With PW91, we obtain for TiSiC₂ (R3m) a calculated direct gap Eg,dir of 1.395 eV.
Calculations on ZrTi5N6 (C2/m) (-1.2% uniaxial strain along [100]) with GGA-PBE yield a density of states N(E) averaged over approximately EF ± 0.4 eV of 0.411 states/eV per atom, an E(ε) − E(0) of 1.864 meV atom⁻¹ and a uniaxial stress (+ tensile, − compressive) of -4.918 GPa.
With r²SCAN, we obtain for La₂ScAlO₆ (I4/m) (+1.6% biaxial strain in the (001) plane) a mean atomic volume of 12 Å³ per atom.
Calculations on a sheet of VTe2 (on the lattice of CrTe2) with RPBE yield a density of states N(E) averaged over approximately EF ± 0.4 eV of 0.778 states/eV per atom and a highest spin magnetic moment among all atomic sites of 1.084 μB.
Calculations on MgMnSc₄Se₈ (F-43m) with PET-OMat-S (machine-learned potential) (remark: without LO-TO splitting) yield a highest-frequency Γ mode without LO–TO splitting of 285 cm-1.
With PET-OMat-S (machine-learned potential), we obtain for K6S2HCl (C2) a mean atomic volume of 39 Å³ per atom.
Calculations on NbMo₃Te₈ (Pm) with r2SCAN+rVV10 (remark: doubtful: it includes the strain energy of another functional's geometry) yield an enthalpy of formation of -0.3 eV/atom.
Experiment gives unstrained LaTiO3 (Pm-3m) a volume of 12.05 Å³/atom (diffraction). With r2SCAN+rVV10, we obtain for cubic LaTiO₃ (-1.2% biaxial strain in the (001) plane) a mean atomic volume of 12 Å³ per atom.
With GGA-PBEsol, we obtain for CdHgSSe (R3m) a frequency of the lowest Γ-point optical mode (negative values denote imaginary frequencies) of 28.59 cm-1.
Calculations on LaHfNO₂ (I2₁2₁2₁) with r²SCAN yield a ρ of 8.747 g/cm3, an average nearest-neighbour interatomic distance of 2.169 Å, a unit-cell edge length a of 5.844 Å, a unit-cell edge length b of 5.848 Å, a unit-cell parameter c of 8.074 Å and a mean distance between the hafnium site and the 6 closest atoms of 2.115 Å.
With r²SCAN, we obtain for MgCo₃O₄ (Amm2) (remark: not the ground state; doubtful) a hole effective mass (harmonic mean over directions) of 6.137 m₀.
Calculations on CaCdCl₄ (P2/m) with PBE+D3(BJ) (remark: doubtful) yield a hole effective mass (harmonic mean over directions) of 1.456 m₀.
With GGA-PBEsol, we obtain for Hg₄S₂TeSe (P-4m2) (+3.6% biaxial strain in the (110) plane) a unit-cell edge length a of 4.294 Å, a unit-cell parameter c of 25.23 Å, a ρ of 7.695 g/cm3, an average nearest-neighbour interatomic distance of 2.629 Å, a shortest Te–X distance (X in the first shell) of 2.803 Å and a maximum distance from Te to its first-shell neighbors of 2.807 Å.
With GGA-PBE, we obtain for TiNbCoAl3 (Amm2) (remark: doubtful: it includes the strain energy of another functional's geometry) an enthalpy of formation of -0.3 eV/atom.
Calculations on W2TiGeSi5 (I4mm) (+3% biaxial strain in the (001) plane) with r2SCAN+rVV10 yield a density of states N(E) averaged over approximately EF ± 0.2 eV of 0.244 states/eV per atom.
With GGA-PBE, we obtain for LiGaSn₂O₆ (R3) (remark: doubtful) a hole effective mass (harmonic mean over directions) of 2.063 m₀.
Calculations on W₃Mo₅ (C2/m) with EAM (force field) yield a frequency of the lowest Γ-point optical mode (negative values denote imaginary frequencies) of 113.9 cm-1.
With GGA-PBEsol, we obtain for CuIn₂Sn₂ (C2/c) (-1% biaxial strain in the (100) plane) (remark: doubtful) an E(ε) − E(0) of 1.758 meV atom⁻¹.
With GFN1-xTB (tight binding), we obtain for γ-CuBr (F-43m) (+1% biaxial strain in the (001) plane) a frequency of the lowest Γ-point optical mode (negative values denote imaginary frequencies) of 164.8 cm-1.
With HSE06@PBE, we obtain for Bi₂O₂ICl (Pmn2₁) a calculated direct gap Eg,dir of 2.869 eV.
As measured, MoAs2 (C2) has a volume of 16.77 Å³/atom (diffraction). With PBE+D3(BJ), we obtain for MoAs₂ (I4/mmm) a mean atomic volume of 16 Å³ per atom.
With GGA-PBEsol, we obtain for CoAgCu₂ (P4/mmm) a magnetic moment of 0.4 μB/atom.
Experimentally, unstrained AlH3 (R-3c) has an optical gap of 3.72 eV (powder, UV-vis diffuse reflectance absorption edge). Calculations on gamma-AlH₃ (+2% uniaxial strain along [100]) with GGA-PBE yield a calculated energy band gap of 3.1 eV.
Calculations on Te₂MoO₉ (Cmmm) (on the lattice of W2MoO9) with GGA-PBEsol yield an average nearest-neighbour interatomic distance of 1.912 Å and a mean distance between the tellurium site and the 6 closest atoms of 1.928 Å.